Q: What does r²SCAN give for Ag5LaSe4 (C2/m) (-1.6% (100) biaxial strain)?
A: The strain-induced change in total energy is 2.217 meV atom⁻¹ and the avg. in-plane stress (+ = tension) is -0.868 GPa.

Q: What does HISS give for Ca3Ag2Sn (P4/mmm)?
A: The calculated bandgap is 0.00 eV.

Q: What does PET-OMat-S (machine-learned potential) give for Sc3YLi4Te8 (C2/m)?
A: The formation energy per atom is -1.19 eV atom⁻¹.

Q: What does rigid-ion Morse (force field) give for nickel titanium trioxide (R32) (remark: not the ground state)?
A: The volume is 10.2 Å³/atom.
Experiment gives NiTiO3 (R-3) a volume of 10.11 Å³/atom (diffraction).

Task: estimate the r²SCAN result for radium oxide (P63/mmc).
Answer: transverse sound velocity vt of the polycrystalline aggregate 1.724 km s⁻¹ and elastic Debye temperature θD 203.1 K

Q: What does GGA-PBEsol give for PdMnFe2 (Fm-3m) (pressurized to 5 GPa) (remark: doubtful)?
A: The density of electronic states g(E) within roughly 0.2 eV on either side of the Fermi level is 1.536 states/eV per atom and the DOS spin polarization near EF is -9.00 %.

Q: What does rev-vdW-DF2 give for PdHF6 (C2/m) (+0.75% (001) biaxial strain)?
A: The volume is 12.1 Å³/atom.

Q: What does GGA-PBEsol give for MgC2 (P42/mnm) (+1.5% biaxial strain in the (110) plane)?
A: The calculated minimum direct energy gap is 2.824 eV.

Task: estimate the PET-OMat-S (machine-learned potential) result for Fe2YC2 (I4/mmm).
Answer: modulus of rigidity (Hill average) 81.04 GPa, aggregate Young's modulus Y (VRH) 207.3 GPa, elastic stiffness constant C11 294.2 GPa, elastic stiffness constant C12 69.62 GPa, elastic stiffness constant C13 114.2 GPa and elastic stiffness constant C33 226.2 GPa

Q: What does GGA-PBEsol give for Chevrel-phase Mo3Te4 (-0.8% (11-20) biaxial strain)?
A: The volume is 24.6 Å³/atom.
Experimentally, unstrained Mo3Te4 (R-3) has a volume of 24.94 Å³/atom (293 K, diffraction).

Q: What does r²SCAN give for GdLa6Se8 (Fm-3m) (-2.4% (001) biaxial strain)?
A: The density of electronic states g(E) within roughly 0.4 eV on either side of the Fermi level is 0.527 states/eV per atom, the DOS spin polarization near EF is -3.51 %, the maximum site-projected spin moment is 7.102 μ_B, the strain-induced change in total energy is 18.64 meV atom⁻¹ and the avg. in-plane stress (+ = tension) is -4.486 GPa.

Task: estimate the PET-MAD-S 1.6 (machine-learned potential) result for Hf2Ti2NbN5 (R-3m) (+1.2% biaxial strain in the (0001) plane).
Answer: strain-induced change in total energy 3.265 meV atom⁻¹ and avg. in-plane stress (+ = tension) 4.076 GPa